Within GGA-PBEsol, Be3Cd3S5Se in P3m1 is found to have a hole mass (harmonic mean over directions) of 0.554 m_e.
Within GGA-PBE, a 2D form of PtS3Se3Zr2 (remark: doubtful) is found to have a mean electron effective mass of 0.42 m_e.
Within optB88-vdW, HfSe2 (hafnium selenide) in P6_3/mmc is found to have a volume of 25.6 Å³/atom.
ordered Sn0.75Ge0.25O2 in C2/m was studied in r²SCAN, where its calculated band gap equals 1.28 eV.
beta1-NiZn in P4/mmm (-1.5% uniaxial strain along [100]) was studied in PET-OMat-S (machine-learned potential), where its energy relative to the unstrained cell equals 1.046 meV/atom and its uniaxial stress, positive in tension equals -1.875 GPa.
HfWMo2N4 (hafnium tungsten molybdenum nitride) in P2/m was studied in revPBE, where its density of states within about 0.2 eV of the Fermi level equals 0.458 states/eV per atom.
intermetallic RuPtNiAl3 in P4mm was studied in MACE-MPA-0 (machine-learned potential), where its elastic constant C44 equals 95.34 GPa, its Poisson's ratio (Hill average) equals 0.322, its longitudinal speed of sound in a polycrystal equals 5.682 km/s, its transverse speed of sound in a polycrystal equals 2.912 km/s and its elastic Debye temperature equals 409.0 K.
ScYAl2N4 (scandium yttrium aluminum nitride) in P-42m was studied in GGA-PBEsol, where its elastic constant C13 equals 135.5 GPa, its elastic constant C33 equals 205.2 GPa, its elastic constant C44 equals 48.37 GPa, its Poisson's ratio (Hill average) equals 0.365, its longitudinal speed of sound in a polycrystal equals 7.525 km/s and its transverse speed of sound in a polycrystal equals 3.470 km/s.
Within TPSS, CrBrCl in P4/nmm is found to have a density of states within about 0.2 eV of the Fermi level of 1.413 states/eV per atom, a spin polarisation near the Fermi level of 100 % and a largest spin moment on one atom of 3.836 μB.
Within PET-OMat-S (machine-learned potential), Cu2Hg2N (copper mercury nitride) in P4/mmm is found to have an elastic constant C11 of 174.9 GPa, an elastic constant C12 of 112.6 GPa, an elastic constant C13 of 29.46 GPa, an elastic constant C33 of 37.13 GPa and an elastic constant C44 of -0.68 GPa.
Within mBJ, Ge2O6ScTa in Fm-3m (remark: doubtful) is found to have a hole mass (harmonic mean over directions) of 1.661 m_e.
Within GGA-PBEsol, Ru2TaSn in Fm-3m (remark: doubtful: the cell is unstable against strain in DFT) is found to have an elastic constant C11 of 184.8 GPa, an elastic constant C12 of 274.4 GPa and an elastic constant C44 of 73.17 GPa.
Within GGA-PBEsol, intermetallic AgSn in Pm-3m is found to have a density of states within about 0.2 eV of the Fermi level of 0.356 states/eV per atom and an energy relative to the P3m1 structure of 3.07 meV/atom.
Within PET-MAD-S 1.6 (machine-learned potential), AsLiSe2 in Cc is found to have a volume of 22.8 Å³/atom. As measured, AsLiSe2 (Cc) has a volume of 21.74 Å³/atom (100 K, diffraction).
Within PET-OMat-S (machine-learned potential), Li2CuSb (lithium copper antimonide) in F-43m is found to have a volume of 15.9 Å³/atom.
Within PW91, a sheet of TaW2S5Se is found to have a density of states within about 0.2 eV of the Fermi level of 0.359 states/eV per atom.
bcc W was studied in GGA-PBE, where its density equals 18.91 g/cm³, its mean distance to the nearest neighbour equals 2.758 Å, its lattice constant a equals 3.184 Å and its mean distance from the W site to its 8 nearest neighbours equals 2.758 Å. Experiment gives W (Im-3m) a density of 19.4 g/cm³ (bcc, 293 K) and a = 3.155 Å (bcc).
YSc2InN4 (yttrium scandium indium nitride) in I-4m2 (-2% [110] uniaxial strain) was studied in GGA-PBEsol, where its calculated smallest direct gap equals 0.574 eV.
Within GGA-PBE, HfZr2NbO8 (hafnium zirconium niobium oxide) in P-4m2 (remark: doubtful) is found to have a density of states within about 0.4 eV of the Fermi level of 0.255 states/eV per atom.
Within PBE+D4, NaCu7O4 (sodium copper oxide) in C2/m (remark: doubtful) is found to have a hole mass (harmonic mean over directions) of 1.019 m_e.
Within GGA-PBE, intermetallic TiNbMo2 in C2/m is found to have a lowest optical phonon at the zone centre (negative if imaginary) of 160.6 cm⁻¹.
intermetallic ZrNbNi2 in Pm (-3.6% [010] uniaxial strain) was studied in r²SCAN, where its density of states within about 0.2 eV of the Fermi level equals 1.008 states/eV per atom, its mean Fermi velocity equals 2.305 10⁵ m/s, its energy relative to the unstrained cell equals 7.756 meV/atom and its uniaxial stress, positive in tension equals -4.191 GPa.
B2 HgLa was studied in r²SCAN (remark: without LO-TO splitting), where its highest zone-center phonon frequency equals 73 cm-1.
Within rev-vdW-DF2, 3C-CSi in F-43m is found to have a volume of 10.4 Å³/atom. Experiment gives it a volume of 10.35 Å³/atom (diffraction).